Simulation summary

compound, symmetry, case, theory, remark, result, experiment
L10 CuNi, -, -, PET-OMat-S (machine-learned potential), -, cell volume per atom 11 Å³ per atom, -
monoclinic NiPtIr2Si4, No. 6, -, DFT-PBE, -, cell volume per atom 14 Å³ per atom, -
Mg3Hg, Pm-3m, -, DFT-PBE, -, Poisson's ratio ν_H in the Hill approximation 0.311; longitudinal wave velocity of the polycrystalline aggregate 3.928 km/s; v_t (polycrystal) 2.057 km/s; Θ_D (elastic) 248.5 K, -
BaSrHfTiO6, Pmmm, -, DFT-r2SCAN, doubtful: it includes the strain energy of another functional's geometry, formation energy from the elements -3.6 eV/atom, -
monoclinic NiPd2CoGe4, No. 6, -, DFT-PBE, -, cell length a 5.614 Å; lattice parameter b 3.446 Å; c 6.183 Å; ρ 8.621 g/cm3; avg. NN distance r_NN 2.410 Å; interaxial angle β in the conventional cell 90.03 degrees, -
trigonal Co8Ta3Ti, No. 156, +0.75% uniaxial deformation along [0001], MACE-MPA-0 (machine-learned potential), -, energy relative to the unstrained structure 0.431 meV/atom; σ_uniaxial (tensile > 0) 1.462 GPa, -
rock-salt AgCl, No. 225, [110]–[001] shear strain: +3.38%, DFT-PBE, -, energy relative to the unstrained structure 0.497 meV/atom; shearing stress (τ) 0.212 GPa, -
trigonal Sn6N, No. 163, -, DFT (LDA), doubtful, density of states within about 0.4 eV of the Fermi energy 0.553 states/eV per atom, -
tetragonal Ta2Te5, No. 139, -, DFT (LDA), -, density of states within about 0.2 eV of the Fermi energy 0.632 states/eV per atom, -
C54 TiSi2, No. 70, "(001) biaxial strain, ε = -1%", PET-OMat-S (machine-learned potential), -, cell volume per atom 14 Å³ per atom, unstrained TiSi2 (Fddd): volume = 14.14 Å³/atom (diffraction)
wurtzite GaN, P63mc, -, DFT-PBEsol, -, average electronic part of the relative permittivity 6.057; polarization-averaged long-wavelength refractive index 2.461, "electronic permittivity = 5.35 (wurtzite, high-frequency), refractive index = 2.3 (wurtzite, at 1550 nm)"
tetragonal AlIn4Sb5, No. 82, -, SevenNet-0 (machine-learned potential), -, C44 14.88 GPa, -